formula & symmetry & theory & volume [Å³ per atom] & expt. \\
\hline
SrGaAl2As & P3m1 & SevenNet-l3i5 (machine-learned potential) & 24.1 & - \\
Nb4Si3C & Pm-3m & PBE & 15.6 & - \\
cubic perovskite MgRbF3 & Pm-3m & PBE+D3 & 14.1 & - \\
MnC2O6 & P21/c & PBE+D3(BJ) & 14.0 & MnC2O6 (C2/c): volume = 14.68 Å³/atom (diffraction) \\
tetragonal CsO2 & - & PBE+D3 & 25.0 & volume = 24.55 Å³/atom (diffraction) \\
SnCSi6 & Pm & LDA & 18.3 & - \\
InGa4P5 & Cm & PBEsol & 21.0 & - \\
CuAgZn4In2Se8 & Amm2 & PET-MAD-S 1.6 (machine-learned potential) & 24.4 & - \\
CsZr2As2 & I4/mmm & PBEsol & 31.1 & - \\
Ti2As2O & Cmcm & PBE & 23.4 & - \\
GeSi2N4 & Pm & GFN1-xTB (tight binding) & 11.8 & - \\
BaSrPb2O6 & Imm2 & MACE-MPA-0 (machine-learned potential) & 15.9 & - \\
Ta2Nb2SiN2 & F222 & PBEsol & 13.7 & - \\
RuRhAl2 & P4/mmm & optB86b-vdW & 13.3 & - \\
Mo2SbS2 & P21/m & PBEsol & 18.4 & volume = 18.68 Å³/atom (diffraction) \\
1T-PtSSe & - & PBE+D3(BJ) & 18.4 & - \\